Simulation summary

We ran DFT (r2SCAN) on cubic mercury difluoride and found that its volume is 14.3 Å³ per atom. Experiment gives it a volume of 14.17 Å³/atom (diffraction).

We ran PET-MAD-S 1.6 (machine-learned potential) on FrAg₃S₂ in C2/m, no. 12 (remark: doubtful: it relaxed to a cell whose proportions differ from the given one's by over 8%) and found that its volume is 32.1 Å³ per atom.

We ran DFT (r2SCAN) on K₅AuBr₄ in C2/m, no. 12 and found that its volume is 36.3 Å³ per atom.

We ran DFT-LDA on Cs₂KAlH₆ in Fm3̄m, no. 225 and found that its volume is 15.7 Å³ per atom.